1. BaIrGe (P4/nmm): HSE06 V/N 29.3 Å3/atom
2. cubic LiScAuTl (F-43m): AM05 (remark: doubtful: the gap is so narrow that the bands may be crossed or inverted) calculated minimum direct band gap 0.949 eV
3. trigonal TiTaNbRu3 (P3m1): PBEsol density of electronic states g(E) within roughly 0.2 eV on either side of the Fermi level 1.210 states/eV per atom, second-order elastic constant C11 335.5 GPa, second-order elastic constant C12 227.2 GPa, second-order elastic constant C13 197.0 GPa, second-order elastic constant C33 363.6 GPa, second-order elastic constant C44 25.72 GPa
4. Na3Sr3AsSb2 (P-62m), at 3 GPa: r2SCAN (remark: without LO-TO splitting) ω_max(Γ) 223 cm-1
5. monoclinic Bi4SOSe2Cl4 (Cm), +3% uniaxial strain along [001]: rVV10 (remark: without LO-TO splitting) ω_max(Γ) 413 cm-1
6. monoclinic HfSnSe2Te2 (Pm): r2SCAN+D3(BJ) density 6.662 g/cm³, nearest-neighbor distance averaged over all atoms 2.735 Å, unit cell dimension a 6.604 Å, lattice parameter b 3.834 Å, length of lattice vector c 6.992 Å, conventional-cell β 90.27 °
7. cubic silicon (Si) (Ia-3): TPSS V/N 18.2 Å3/atom [observed: volume = 18.26 Å³/atom (diffraction)]
8. tetragonal Ca2InSn (P4/mmm): LDA (remark: doubtful) avg. Fermi velocity vF 6.756 10⁵ m/s
9. orthorhombic AgHS (Aem2), +1.5% biaxial strain in the (100) plane: r2SCAN+D3(BJ) calculated minimum direct band gap 2.699 eV
10. orthorhombic TaW3Ru2 (Cmmm), on the lattice of TaW3Ag2: r2SCAN nearest-neighbor distance averaged over all atoms 2.730 Å, mean distance d_avg of the 14 nearest atoms from the Ru site 2.957 Å
11. Na2GeN2 (I4/mmm): HSEsol calculated bandgap energy 1.43 eV
12. CsSrP (P4/nmm): SCAN+rVV10 electron effective mass 0.51 mₑ
13. orthorhombic La3Y3Zn3AlGa2 (Imm2): r2SCAN formation energy per atom -0.47 eV/atom
14. monoclinic ordered Ba0.25Sr0.5Ca0.25Se (P2/m): PBEsol lowest Γ-point phonon frequency excluding acoustic modes (imaginary reported as negative) 62.39 cm-1, ε∞ (isotropic average) 5.572, orientation-averaged phonon thermal conductivity at 300 K 4.323 W/mK, directionally averaged lattice thermal conductivity at 300 K without isotope scattering 4.393 W/mK, directionally averaged long-wavelength refractive index 2.361
15. orthorhombic BeCd2S2Se (Imm2): r2SCAN electron effective mass 0.19 mₑ
16. tetragonal WPtCd (P4/nmm), +3% biaxial strain in the (001) plane: r2SCAN relative change in the (001) interplanar spacing -2.934 %